First-principles data

1. Li4Hg2P2Se (space group P-3m1): r2SCAN+rVV10 average volume per atom 18.8 Å^3/atom
2. Cs2Ge2Te5 (space group C2/c), (010) surface: r2SCAN+rVV10 E_surf 0.18 J/m2
3. InGeSe (space group P-3m1, No. 164): HSE06+D3 average volume per atom 26.3 Å^3/atom
4. lithium aluminum tungsten oxide LiAlW2O8 (space group Cm, No. 8): r2SCAN+U (remark: without LO-TO splitting) top zone-centre optical mode 1008 cm^-1
5. MoSi2-type OsAl2: r2SCAN ρ 9.79 g/cm^3, energy above the convex hull of competing phases -87 meV per atom, atomization energy per atom 5.73 eV per atom
6. Ga6O3N4 (space group Imm2, No. 44): HSE06 calculated Eg (direct) 3.15 eV
7. rubidium zinc phosphide RbZnP (space group P63/mmc, No. 194): r2SCAN+rVV10 ρ 3.93 g/cm^3, atomization energy per atom 2.57 eV per atom
8. cobalt scandium telluride CoScTe (space group F-43m, No. 216), compare: mixture: LDA against the same mixture relaxed again energy above the competing phase assemblage in the local-density approximation -55 meV per atom
9. ScOI (space group C2/m, No. 12), temperature: 300: Boltzmann equation in r2SCAN+rVV10 isotropic average of the lattice thermal conductivity tensor at 300 K (Boltzmann transport, r2SCAN meta-GGA) 3.94 W/(m K), minimum principal component of κph(300 K) from the BTE at the r²SCAN level 0.74 W/(m K), ratio of the largest to the smallest principal lattice thermal conductivity at 300 K in r2SCAN with van der Waals interactions 9.3, mode-averaged phonon linewidth normalized by frequency at 300 K in r2SCAN with van der Waals corrections 1.9 %, r2SCAN BTE coherent share of κ_lat at 300 K 5.00 %
10. thallium indium oxide TlInO2 (space group Ima2, No. 46): r2SCAN net magnetization 0.00 μ_B/atom
11. YTaOsPtSb2 (space group Pmn21, No. 31): r2SCAN with the gap of HSE06, with independent particles Im(ñ) of the film at 365 nm 2.50, film refractive index at 365 nm 3.91
12. calcium copper zinc phosphide Ca2CuZn2P3 (space group P63/mmc, No. 194): r2SCAN average volume per atom 18.7 Å^3/atom [expt.: volume = 19.04 Å³/atom (diffraction)]